When TlFeO2 in R32 (transition: Néel) is calculated with r2SCAN fit to orders, Monte Carlo, the Néel temperature T$_N$ from a fit to the energies of magnetic orderings is 1073 K.
As measured, RbMnF3 (Pm-3m) has a Néel temperature of 83.043 K (magnetic heat capacity). We ran r2SCAN+U fit to orders, Monte Carlo on perovskite RbMnF3 in Pm-3m (transition: Néel) and found that its Néel temperature T$_N$ from a fit to the energies of magnetic orderings is 75 K.
When monoclinic Ba$_2$Fe$_4$Cr$_2$O$_{11}$ in No. 5 (transition: Néel) is calculated with r2SCAN+U fit to orders, Monte Carlo, the Néel temperature T$_N$ from a fit to the energies of magnetic orderings is 580 K.
When CsNiI3 in Pm-3m is calculated with r2SCAN+rVV10 fit to orders, Monte Carlo, the Néel temperature T$_N$ from a fit to the energies of magnetic orderings is 579 K.
When tetragonal Tl$_2$FePdF$_6$ in No. 123 is calculated with r2SCAN+U fit to orders, Monte Carlo, the Néel temperature T$_N$ from a fit to the energies of magnetic orderings is 576 K.
We ran r2SCAN+rVV10 fit to orders, Monte Carlo on orthorhombic RbFe$_2$Te$_3$ in No. 63 (transition: Néel) and found that its Néel temperature T$_N$ from a fit to the energies of magnetic orderings is 323 K.
Experiment gives Mn2F5 (phase not stated) a Néel temperature of 54 K (magnetic measurements). When tetragonal Mn$_2$F$_5$ in No. 85 is calculated with r2SCAN+U fit to orders, Monte Carlo, the Néel temperature T$_N$ from a fit to the energies of magnetic orderings is 97 K.
Experimentally, MnTe (P63/mmc) has a Néel temperature of 307 K (thermopower in magnetic field). We ran r2SCAN+rVV10 fit to orders, Monte Carlo on NiAs-type manganese(II) telluride (transition: Néel) and found that its Néel temperature T$_N$ from a fit to the energies of magnetic orderings is 411 K.
Measurements on MnTeO3 (Pnma) find a Néel temperature of 61 K (orthorhombic high-pressure form, MnSeO3 type). We ran r2SCAN+U fit to orders, Monte Carlo on MnTeO3 in Pnma (transition: Néel) and found that its Néel temperature T$_N$ from a fit to the energies of magnetic orderings is 47 K.
When trigonal Cs$_{10}$Fe$_2$O$_3$Se$_5$ in No. 164 (transition: Néel) is calculated with r2SCAN+rVV10 fit to orders, Monte Carlo, the Néel temperature T$_N$ from a fit to the energies of magnetic orderings is 619 K.
When rhombohedral NiTcO$_3$ in No. 148 (transition: Néel) is calculated with r2SCAN+U fit to orders, Monte Carlo, the Néel temperature T$_N$ from a fit to the energies of magnetic orderings is 552 K.
As measured, Sr2Fe2O5 (brownmillerite, Ima2) has a Néel temperature of 700 K (approximate). We ran r2SCAN+U fit to orders, Monte Carlo on tetragonal Sr$_2$Fe$_2$O$_5$ in No. 123 (transition: Néel) and found that its Néel temperature T$_N$ from a fit to the energies of magnetic orderings is 648 K.
When RaV2F6 in P63/mmc (transition: Néel) is calculated with r2SCAN+U fit to orders, Monte Carlo, the Néel temperature T$_N$ from a fit to the energies of magnetic orderings is 128 K.
When tetragonal K$_3$Mn$_2$P$_2$F in No. 139 (transition: Néel) is calculated with r2SCAN fit to orders, Monte Carlo, the Néel temperature T$_N$ from a fit to the energies of magnetic orderings is 366 K.
We ran r2SCAN+U fit to orders, Monte Carlo on BaSrVO4 in P4/nmm (transition: Néel) and found that its Néel temperature T$_N$ from a fit to the energies of magnetic orderings is 85 K.
In experiments on RbMnCl3 (Pm-3m), the Néel temperature is 112.5 K (cubic, high-pressure phase). When cubic rubidium trichloromanganate is calculated with r2SCAN+U+rVV10 fit to orders, Monte Carlo, the Néel temperature T$_N$ from a fit to the energies of magnetic orderings is 103 K.
When MgMn5As4 in Aea2 (transition: Néel) is calculated with r2SCAN fit to orders, Monte Carlo, the Néel temperature T$_N$ from a fit to the energies of magnetic orderings is 559 K.
When monoclinic K$_3$Fe$_2$Cl$_9$ in No. 5 (transition: Néel) is calculated with r2SCAN+U+rVV10 fit to orders, Monte Carlo, the Néel temperature T$_N$ from a fit to the energies of magnetic orderings is 112 K.
When CuFeS2 (I-42d) is measured, the Néel temperature is 815 K. We ran r2SCAN fit to orders, Monte Carlo on orthorhombic CuFeS$_2$ (copper iron disulfide) in No. 33 (transition: Néel) and found that its Néel temperature T$_N$ from a fit to the energies of magnetic orderings is 1036 K.
We ran r2SCAN+U+rVV10 fit to orders, Monte Carlo on tetragonal CsMoCl$_4$ in No. 123 (transition: Néel) and found that its Néel temperature T$_N$ from a fit to the energies of magnetic orderings is 169 K.
When monoclinic NaFeS$_2$ in No. 14 (transition: Néel) is calculated with r2SCAN fit to orders, Monte Carlo, the Néel temperature T$_N$ from a fit to the energies of magnetic orderings is 1031 K.
When TlSr2MnO5 in Ima2 (transition: Néel) is calculated with r2SCAN+U fit to orders, Monte Carlo, the Néel temperature T$_N$ from a fit to the energies of magnetic orderings is 202 K.
We ran r2SCAN+U fit to orders, Monte Carlo on tetragonal ordered W$_{0.5}$Mo$_{0.5}$F$_3$ in No. 123 (transition: Néel) and found that its Néel temperature T$_N$ from a fit to the energies of magnetic orderings is 294 K.
Experimentally, LiMnAs (P4/nmm) has a Néel temperature of 373.8 K (by neutron diffraction, on a powder). When tetragonal LiMnAs in No. 129 (transition: Néel) is calculated with r2SCAN+rVV10 fit to orders, Monte Carlo, the Néel temperature T$_N$ from a fit to the energies of magnetic orderings is 508 K.